crystal & space group & system & functional & remark & result & measured \\
\hline
Ca$_{3}$AlN$_{3}$(100) surface & P2$_{1}$/c & - & the study of adsorption in HSE06 (starting from r2SCAN+rVV10's structures) & - & adsorption energy E$_{ads}$ of O at the HSE06 level 0.35 eV; adsorption energy E$_{ads}$ of S at the HSE06 level -2.10 eV; ΔΔE_ads(O − S) from HSE06 hybrid DFT 2.45 eV & - \\
monoclinic copper germanium sulphide & - & - & HSE & - & computed min. direct gap 1.23 eV; computed band gap with SOC 1.22 eV & band gap 1.59 eV (exciton photoluminescence) \\
rock-salt zirconium(IV) carbide & - & dilute Cu dopant & r²SCAN & - & volume change per Cu solute atom 9.8 Å^3 & - \\
BaCaO2 & Pnma & - & HSE & - & computed min. direct gap 4.26 eV & - \\
SiC & R3m & - & r2SCAN+rVV10 & - & cell volume per atom 10.3 Å³ per atom & SiC (P3m1): volume 10.33 Å³/atom (diffraction) \\
SnTa$_{2}$O$_{6}$ & P$\bar{1}$ & - & r²SCAN & - & computed min. direct gap 3.47 eV & - \\
Zn$_{2}$Sc$_{3}$In$_{5}$Sn$_{2}$O$_{18}$ & P$\bar{1}$ & - & r²SCAN & - & density 6.03 g/cm3; E$_{hull}$ (compound itself excluded from the hull) 58 meV atom⁻¹; energy of cohesion 5.09 eV per atom & - \\
Ba8Sr7Pb(O2)16 & P1 & - & r²SCAN & - & ion-clamped dielectric constant (r²SCAN) 3.41 & - \\
LiCa$_{3}$FeO$_{6}$ & R$\bar{3}$c & - & r²SCAN & - & magnetic moment 0.00 μB per atom & - \\
Cd$_{4}$Te$_{3}$S & Pmm2 & - & r2SCAN+rVV10 & - & cell volume per atom 31.9 Å³ per atom & - \\
diopside (CaMgSi2O6) & C2/c & - & r²SCAN & - & magnetic moment 0.00 μB per atom & - \\
Cd2TeSe & R3m & - & r²SCAN & - & ion-clamped dielectric constant (r²SCAN) 7.25 & - \\
Hf$_{3}$Pt$_{2}$CuInSn$_{2}$(001) surface & Imm2 & - & r²SCAN & may be polar & specific surface energy 1.92 J/m2 & - \\
rubidium scandium double tungstate & P2/c & - & r2SCAN+rVV10 & - & density 6.40 g/cm3; E$_{hull}$ (compound itself excluded from the hull) 31 meV atom⁻¹; energy of cohesion 6.44 eV per atom & - \\
ScTi8O6 & P2/c & - & r²SCAN & - & density 4.73 g/cm3; E$_{hull}$ (compound itself excluded from the hull) 38 meV atom⁻¹; energy of cohesion 6.27 eV per atom; N(E$_{F}$) 0.25 per eV per atom & - \\
Ba$_{2}$Gd$_{5}$Sb$_{3}$Te$_{4}$ & I4/mmm & - & r²SCAN & - & bulk modulus 48 GPa & - \\
t-lithium iron dioxide & Pna2$_{1}$ & - & r2SCAN+U & - & bulk modulus 88 GPa & LiFeO2 (disordered rock salt, Fm-3m): bulk modulus 152.8 GPa (300 K, synchrotron powder XRD) \\
Mo$_{5}$Ga(0001) surface & P$\bar{3}$m1 & - & r²SCAN & - & work function φ 4.58 eV & - \\
Zn$_{2}$GeSiAs$_{4}$ & I$\bar{4}$ & - & r2SCAN+rVV10 & - & E$_{form}$ -0.24 eV per atom & - \\
Ge$_{11}$Si$_{5}$O$_{32}$ & Cmmm & - & r²SCAN & - & bulk modulus 270 GPa & - \\
HgCd3Zn2Te2Se4 & P-4m2 & (116) surface & r2SCAN+rVV10 & - & specific surface energy 0.41 J/m2 & - \\
AlV$_{3}$O$_{6}$ & R$\bar{3}$ & - & r²SCAN & - & cell volume per atom 9.9 Å³ per atom & - \\
SnO(SO4) & Pnma & - & HSE & - & computed min. direct gap 4.44 eV; computed band gap with SOC 4.44 eV; density 4.16 g/cm3; E$_{hull}$ (compound itself excluded from the hull) 25 meV atom⁻¹ & - \\
wurtz-stannite Ag$_{2}$CdGeS$_{4}$ & - & - & r²SCAN & - & cell volume per atom 23.0 Å³ per atom & - \\
CaY$_{2}$HfSe$_{6}$ & C2/m & - & r2SCANh & - & cell volume per atom 28.6 Å³ per atom & - \\
MgBeAl$_{2}$Si$_{2}$N$_{6}$ & P2$_{1}$ & - & r²SCAN & - & shear modulus G 112 GPa; Young's modulus 266 GPa & - \\
K$_{2}$Li$_{2}$CuGaSe$_{4}$(112) surface & Ibam & - & r²SCAN & - & specific surface energy 0.36 J/m2 & - \\
Ba$_{2}$Pd$_{6}$Si & Fm$\bar{3}$m & - & r²SCAN & - & cell volume per atom 19.8 Å³ per atom & - \\
Ra$_{2}$PdHO$_{2}$ & Immm & - & r2SCAN+rVV10 & - & magnetic moment 0.00 μB per atom & - \\
(AsH$_{3}$)(H$_{2}$S)$_{7}$(As$_{4}$S$_{4}$)$_{4}$ & P1 & neutral vacant arsenic site, under arsenic-rich conditions & r2SCAN+rVV10 & - & formation energy E$_{f}$ 0.83 eV & - \\
CaAlGeN3 & P21 & - & r²SCAN & - & density 4.01 g/cm3; E$_{hull}$ (compound itself excluded from the hull) -11 meV atom⁻¹; energy of cohesion 5.08 eV per atom & - \\
NaSrCaNF$_{2}$(01$\bar{1}$2) surface & P3m1 & - & r²SCAN & - & specific surface energy 0.49 J/m2 & - \\